{"compound": "NiCd4", "space_group": "Im-3m", "method": "DFT (PBEsol)", "crystal density [g/cc]": 7.909, "average nearest-neighbor distance [Å]": 2.588, "lattice parameter a [Å]": 5.976, "⟨d_NN⟩ (Cd site, 2-fold coordination) [Å]": 2.588}
{"compound": "cubic potassium hexafluoropalladate(IV)", "space_group": "Fm-3m, cubic", "method": "DFT-LDA", "electron effective mass m* [m_e]": 1.53}
{"compound": "trigonal B3PAsSb", "space_group": "P3m1, trigonal", "method": "DFT (PBE)", "calculated minimum direct energy gap [eV]": 1.406}
{"compound": "monoclinic ordered Sn0.5Si0.5O2", "space_group": "P2, monoclinic", "system": "uniaxially strained by +1% along [010]", "method": "DFT (PBEsol)", "electron effective mass m* [m_e]": 0.46}
{"compound": "Si3C2Ge", "space_group": "P3m1", "system": "at 3 GPa", "method": "LAK", "calculated bandgap [eV]": 0.00}
{"compound": "monoclinic TiGeN2O", "space_group": "Cm, monoclinic", "method": "DFT (PBEsol)", "calculated minimum direct energy gap [eV]": 2.105}
{"compound": "monoclinic TlInBi2F8", "space_group": "Cm, monoclinic", "system": "uniaxially strained by -0.5% along [100]", "method": "DFT (PBE)", "strain energy [meV/atom]": 0.142, "σ_uniaxial (tensile > 0) [GPa]": -0.185}
{"compound": "α-gallia", "space_group": "R-3c, rhombohedral", "method": "PBE0@PBE", "calculated minimum direct energy gap [eV]": 4.885, "observed": "smallest direct gap = 5.32 eV (corundum)"}
{"compound": "tetragonal Co4V4Ge7", "space_group": "I4/mmm, tetragonal", "method": "DFT (PBE)", "lattice parameter a [Å]": 12.64, "lattice constant c [Å]": 5.025}
{"compound": "H2FeO2", "system": "nanosheet, both in-plane lattice constants changed by +0.5%", "method": "DFT-LDA", "work function [eV]": 1.42}
{"compound": "orthorhombic Ag3Cu3Sn2", "space_group": "Amm2, orthorhombic", "system": "(001) plane strained biaxially by +1.6%", "method": "DFT-LDA", "calculated bandgap [eV]": 0.00}
{"compound": "tetragonal sodium lanthanum titanate", "space_group": "I-42m, tetragonal", "method": "SevenNet-l3i5+D3(BJ) (machine-learned potential)", "cell volume per atom [Å^3/atom]": 11.5}
{"compound": "TaPbSe2", "space_group": "P-6m2", "system": "-2% uniaxial strain along [11-20]", "method": "DFT-LDA", "cell volume per atom [Å^3/atom]": 22.9, "observed": "unstrained TaPbSe2 (P-6m2): volume = 23.96 Å³/atom (diffraction)"}
{"compound": "Mg3Sb2", "space_group": "P-3m1", "system": "+1.6% uniaxial strain along [0001], other dimensions held", "method": "LDA (VWN)", "remark": "doubtful: the gap is so narrow that the bands may be crossed or inverted", "calculated minimum direct energy gap [eV]": 1.000}
{"compound": "orthorhombic molybdenum monoboride", "space_group": "Cmcm, orthorhombic", "system": "at the lattice parameters of NiB", "method": "DFT (PBE)", "density of states within about 0.2 eV of the Fermi energy [states/eV per atom]": 0.342, "mean Fermi velocity ⟨v_F⟩ [10⁵ m/s]": 7.327, "unscreened plasma energy averaged over polarisation directions [eV]": 8.366, "⟨ρλ⟩ (orientational average) [10⁻¹⁶ Ω m²]": 5.823}
{"compound": "trigonal Cs4RuPtF12", "space_group": "P-3m1, trigonal", "method": "SevenNet-l3i5 (machine-learned potential)", "cell volume per atom [Å^3/atom]": 20.1}
{"compound": "cubic cerium(IV) oxide", "system": "uniaxially strained by +4.5% along [111]", "method": "PET-OMat-S (machine-learned potential)", "strain energy [meV/atom]": 10.16, "σ_uniaxial (tensile > 0) [GPa]": 5.088}
{"compound": "orthorhombic ordered In0.25Al0.75As", "space_group": "Amm2, orthorhombic", "method": "PET-OMat-S+D3(BJ) (machine-learned potential)", "cell volume per atom [Å^3/atom]": 24.1}
{"compound": "monoclinic Au9HgSn2", "space_group": "C2, monoclinic", "system": "(001) plane strained biaxially by +2%", "method": "r2SCAN meta-GGA", "remark": "doubtful", "strain energy [meV/atom]": 3.184}
{"compound": "3C-germanium carbide", "method": "PET-MAD-S 1.6+D3(BJ) (machine-learned potential)", "shear modulus (VRH average) [GPa]": 152.6, "Young's modulus (Voigt–Reuss–Hill average) [GPa]": 358.7, "c11 [GPa]": 322.4, "c12 [GPa]": 115.0, "c44 [GPa]": 197.8, "isotropic Poisson ratio (VRH)": 0.175}
{"compound": "Sn3Se5S", "system": "nanosheet, both in-plane lattice constants changed by +2%", "method": "HSE06 hybrid DFT", "remark": "doubtful: the step to a band edge, which was taken from another method's bands, may not hold here", "calculated minimum direct energy gap [eV]": 1.935}
{"compound": "tetragonal SrAl4", "space_group": "I4/mmm, tetragonal", "system": "(100) plane strained biaxially by +1.6%", "method": "DFT (PBEsol)", "lowest Γ-point phonon frequency excluding acoustic modes (imaginary reported as negative) [cm⁻¹]": 68.18}
{"compound": "trigonal ordered Sc0.5In0.5N", "space_group": "P3m1, trigonal", "method": "DFT (PBE)", "c33 [GPa]": 162.4, "c44 [GPa]": 47.07, "isotropic Poisson ratio (VRH)": 0.335, "polycrystalline longitudinal sound velocity [km/s]": 6.159, "transverse elastic wave velocity in the polycrystal [km/s]": 3.066, "elastic-constant Debye temperature T_D [K]": 412.6}
{"compound": "tungsten(IV) sulfide", "system": "nanosheet", "method": "PBE0@PBE", "calculated minimum direct energy gap [eV]": 3.135}